First-principles data

## rock-salt CaO [Fm-3m], at 8 GPa
HSE06 hybrid DFT results
mean atomic volume: 13.0 Å³ per atom
observed: CaO (Fm-3m) at ambient pressure: volume 13.92 Å³/atom (300 K, diffraction)

## CdZnSn2Sb4 [I-4], at 4.5 GPa
HSE06 hybrid DFT results
mean atomic volume: 30.6 Å³ per atom